At the RPBE level, Cs2AuAsF6 [Fm-3m] shows a computed band gap of 0.87 eV.

At the DFT-PBEsol level, cubic spinel cadmium indate shows a computed band gap of 0.97 eV.

At the DFT-PBE level, CoPd [P3m1] ((11-20) in-plane biaxial strain of -1%) shows a computed band gap of 0.00 eV. Experimentally, unstrained Pd0.5Co0.5 (alloy) has a band gap of 0 eV (metallic, no gap).

According to optB86b-vdW, epsilon-tantalum nitride [P-62m] has a computed band gap of 0.00 eV. When it is measured, the band gap is 0 eV (ε, hexagonal, a metal, no gap).

At the PBE0 level, As4Fe [C2/c] ((100) in-plane biaxial strain of +1.5%) (remark: doubtful: the step to a band edge, which was taken from another method's bands, may not hold here) shows a computed band gap of 2.30 eV.

At the revPBE level, ThCr2Si2-type BaPd2As2 [I4/mmm] shows a computed band gap of 0.00 eV. Experimentally, it has a band gap of 0 eV (a metal, no gap).

According to PW91, zinc-blende cadmium sulfide [F-43m] has a computed band gap of 1.15 eV. Measurements on it find a band gap of 2.42 eV (sphalerite, 298 K).

According to DFT-PBEsol, BiLi6Sb [R-3m] ((0001) in-plane biaxial strain of -0.5%) has a computed band gap of 0.51 eV.

At the HSE06@PBE level, Cd2ZnSe3 [I-4m2] (+3% biaxial strain in the (001) plane, other dimensions held) shows a computed band gap of 1.37 eV. In the lab, unstrained Cd2ZnSe3 (alloy, P63mc) shows a band gap of 1.99 eV (295 K, photoluminescence).

According to HSE06@PBE, GeHf2Mg4N8Si [P1] has a computed band gap of 3.99 eV.

At the rVV10 level, AlB3As4 [Amm2] shows a computed band gap of 0.45 eV.

At the AM05 level, NTiW [Cm] ((001) in-plane biaxial strain of -2.25%) shows a computed band gap of 0.00 eV.

According to PBE0+D3(BJ)-ATM, InGa3Se3S [P3m1] (+1.5% uniaxial strain along [1-100]) has a computed band gap of 1.89 eV.

At the mBJ level, Hf2O6PbSr [Pmm2] (at the lattice parameters of BaSrHf2O6) shows a computed band gap of 4.31 eV.

At the HSE06@PBE level, a two-dimensional crystal of MoSSe shows a computed band gap of 2.30 eV.

At the DFT-PBE level, CoFeNiPd [Pmmm] (under uniaxial strain of -3% in the [100] direction) shows a computed band gap of 0.00 eV.

At the B3PW91 level, AlNbTe4 [I222] (+2.25% shear, axes [010] and [001]) shows a computed band gap of 1.42 eV.

According to DFT-r2SCAN, luzonite-type In3GaAs4 [P-43m] has a computed band gap of 0.20 eV. Experimentally, In0.75Ga0.25As (alloy, F-43m) has a band gap of 0.57 eV (12 K, band-to-band photoluminescence peak).

At the HSE06@PBE level, ordered Mg0.25Zn0.75O [Pmm2] ((001) in-plane biaxial strain of +0.75%) shows a computed band gap of 2.90 eV. As measured, Mg0.25Zn0.75O (alloy, P63mc) has a band gap of 3.83 eV (film, optical absorption).

According to DFT-PBE, GaIn2N4Sc [Cmmm] (under uniaxial strain of +0.75% in the [001] direction) has a computed band gap of 0.47 eV.

According to PBE+D3(BJ), CaZrO2I2 [P4mm] (at 0.5 GPa) has a computed band gap of 1.03 eV.

At the DFT-PBEsol level, high quartz (silica) ((10-10) in-plane biaxial strain of +2.4%) shows a computed band gap of 5.31 eV. When unstrained SiO2 (quartz, P3121) is measured, the band gap is 9.0 eV (approximate).

According to HSE06@PBE, HgSeTe7Zn7 [Pm] (under uniaxial strain of -1% in the [001] direction) has a computed band gap of 1.35 eV.

According to PW91, B2O6PbSi [R-3] has a computed band gap of 4.54 eV.

According to PBE0@PBE, As3Br2Ca6Cl [P31m] has a computed band gap of 3.10 eV.

At the HSE06@PBE level, 6H-silicon carbide [P6_3mc] shows a computed band gap of 2.97 eV. Experimentally, it has a band gap of 3.0 eV (6H, 300 K).

At the DFT-PBEsol level, cubic double perovskite barium yttrium tantalate (under uniaxial strain of -2% in the [110] direction) shows a computed band gap of 3.26 eV. Measurements on unstrained Ba2YTaO6 (Fm-3m) find a band gap of 4.6 eV (powder, diffuse reflectance).

According to DFT-PBEsol, O3-type sodium chromium disulfide ((0001) in-plane biaxial strain of -2%) has a computed band gap of 0.70 eV.

At the mBJ level, GeH2O4Sr [I-42d] shows a computed band gap of 6.64 eV.

According to DFT-PBE, HfCrCN [R3m] has a computed band gap of 0.00 eV.

According to HSE03, Bi2InO6Sc [R3] (+2.25% shear, axes [0001] and [11-20]) has a computed band gap of 3.88 eV.

At the rSCAN level, W3TeO12 [Pmmm] shows a computed band gap of 1.49 eV.